Calculated properties

Formula  Symmetry  System  Method  Remark  Result  experiment
AuBe5-type ZrNi5  -  (111)-plane biaxial strain: +1.2%  DFT-PBE  -  density of states within about 0.2 eV of the Fermi energy 1.183 states/eV per atom; spin polarization near the Fermi level -25.12 %; maximum local spin moment 0.291 μ_B; ΔE vs. the undeformed cell 3.442 meV atom⁻¹; direction-averaged in-plane stress σ_ip (positive for tension) 3.741 GPa  -
ThTe3  -  sheet  DFT-PBEsol  -  conduction band minimum below the vacuum level 4.97 eV  -
MgSiO3  C2/m  -  MACE-MPA-0 (machine-learned potential)  -  G_VRH 57.28 GPa; VRH-averaged elastic modulus E 154.5 GPa; isotropic Poisson ratio (VRH) 0.348; longitudinal wave velocity of the polycrystalline aggregate 8.345 km/s; S-wave velocity of the polycrystalline material 4.026 km/s; θ_D from the mean sound velocity 637.6 K  MgSiO3 (Pnma): transverse speed of sound 6.49 km/s (polycrystal, Brillouin scattering); MgSiO3 (bridgmanite, Pnma): shear modulus 184.2 GPa; MgSiO3 (enstatite, Pbca): Debye temperature 719 K; MgSiO3 (orthorhombic): Poisson's ratio 0.216 (single crystal, 298 K, Hill average from single-crystal elastic constants, Brillouin scattering); MgSiO3 (perovskite, Pnma): longitudinal speed of sound 11.04 km/s (298 K, Brillouin scattering); MgSiO3 (phase not stated): Young's modulus 90 GPa (ceramic)
Zn2Ga2O5  P63/mmc, no. 194  fixed Zn2In2O5 cell  HSE06@PBE  -  theoretical minimum direct band gap 2.232 eV  -
SbWAs3  R-3c, no. 167  -  DFT-PBEsol  -  density of states within about 0.2 eV of the Fermi energy 0.482 states/eV per atom  -
Mg3CdZn2O6  P3m1, no. 156  pressurized to 5 GPa  PET-OMat-S+D3(BJ) (machine-learned potential)  -  V/N 9.9 Å3/atom  -
ScCrB2O6  R-3, no. 148  -  PBE+U  -  heat of formation -3.03 eV/atom  -
GeHf2N4  Pm  -  DFT-PBEsol  -  crystal density 7.815 g cm⁻³; average distance from each atom to its closest neighbor 1.947 Å; a-axis lattice constant 8.085 Å; lattice parameter b 3.362 Å; unit-cell edge length c 8.512 Å; β angle of the conventional unit cell 116.9 °  -
zinc-blende cadmium selenide  F-43m, no. 216  (111)-plane biaxial strain: -0.75%  Stillinger-Weber (force field)  without LO-TO splitting  highest optical phonon frequency at Γ 262 1/cm  unstrained CdSe (zincblende, F-43m): zone-centre TO phonon 169 cm⁻¹ (300 K)
PdCoGeSi  P4mm, no. 99  -  AM05  doubtful: it includes the strain energy of another functional's geometry  heat of formation -0.39 eV/atom  -
Cr2Tl  I4/mmm, no. 139  (001)-plane biaxial strain: +1.5%  PET-MAD-S 1.6 (machine-learned potential)  -  lowest ω_opt(Γ) (< 0 if imaginary) 83.28 1/cm  -
Ba3CaBr8  Pm-3m  -  PET-MAD-S 1.6+D3(BJ) (machine-learned potential)  -  longitudinal wave velocity of the polycrystalline aggregate 3.143 km/s; S-wave velocity of the polycrystalline material 1.469 km/s; θ_D from the mean sound velocity 149.8 K  -
LuAl3O6  R3  -  DFT-PBEsol  -  electron effective mass 0.39 mₑ  -
Ti2SiGe  P-6m2, no. 187  -  DFT (LDA)  -  average electron speed at the Fermi level 3.000 10⁵ m/s  -
AlPO4 (aluminum phosphate)  I-4, no. 82  uniaxial strain ε = +1.2% along [110]  revPBE  -  hole effective mass m_h* harmonically averaged over directions 3.648 mₑ  -
Mn6RuPtN2  P4/mmm, no. 123  -  SevenNet-l3i5 (machine-learned potential)  -  heat of formation -0.25 eV/atom  -